* cubic InNd3N in Pm-3m: MACE-MPA-0 (machine-learned potential) volume 25.1 Å³ per atom; vs expt.: volume 24.70 Å³/atom (diffraction)
* tetragonal Ag2Lu2Sr3O5Se2 in I4/mmm: SevenNet-l3i5 (machine-learned potential) lowest optical phonon at the zone centre (negative if imaginary) -85.56 cm⁻¹
* tetragonal GaRhSr in P4/nmm: DFT (r2SCAN) density of states within about 0.2 eV of the Fermi level 0.235 states/eV per atom
* tetragonal Zn2Ca3Na in P4mm, lattice fixed to that of SrCa3Zn2: DFT (r2SCAN) lowest optical phonon at the zone centre (negative if imaginary) 43.05 cm⁻¹
* Cd2Zn3S4Se in I-4m2: hybrid DFT (HSE06) electron effective mass 0.17 electron masses
* orthorhombic Cu2GeSSe2 in Cmc21, +2.4% biaxial strain parallel to (010), zero out-of-plane strain: vdW-DF-C09 (remark: doubtful: the gap is so narrow that the bands may be crossed or inverted) calculated smallest direct gap 0.020 eV
* rhombohedral AuTi2C in R3m: DFT-PBEsol volume 13.5 Å³ per atom
* hexagonal TaYB4 in P6/mmm: DFT-PBEsol phonon-limited resistivity at 300 K 7.6 μΩ cm
* triclinic I4BrCl in P1: r²SCAN+D3(BJ) density 4.221 g/cm³, mean distance to the nearest neighbour 2.680 Å, lattice constant a 7.218 Å, lattice constant b 7.367 Å, lattice constant c 9.635 Å, mean distance from Br to its nearest neighbour 2.653 Å
* orthorhombic ordered Ga0.8Al0.2Sb in Imm2, +4.5% [001]/[010] shear strain: B3PW91 calculated smallest direct gap 0.918 eV; vs expt.: Ga0.8Al0.2Sb (alloy, F-43m): band gap 0.94 eV (300 K, cast ingot, p-type 8.6e17 to 2.8e18 cm-3, optical)
* ZnB2GeO6 in R-3: B3LYP volume 9.0 Å³ per atom
* hexagonal ZnTe in P6422: BEEF-vdW volume 27.4 Å³ per atom; vs expt.: ZnTe (F-43m): volume 28.22 Å³/atom (diffraction)
* cubic ordered Sr0.75Ca0.25Cl2 in Pm-3m: DFT (r2SCAN) calculated band gap 5.55 eV
* trigonal BAl3P3As in P3m1: SevenNet-l3i5 (machine-learned potential) bulk modulus 80 GPa
* monoclinic GaZr2Si2 in C2/c: DFT-PBEsol density of states within about 0.2 eV of the Fermi level 0.474 states/eV per atom, shear modulus (Hill average) 59.34 GPa, Young's modulus (Hill average) 155.8 GPa, Poisson's ratio (Hill average) 0.313, longitudinal speed of sound in a polycrystal 5.948 km/s, transverse speed of sound in a polycrystal 3.106 km/s
* cubic PtTiSi in F-43m: DFT (r2SCAN) volume 16.9 Å³ per atom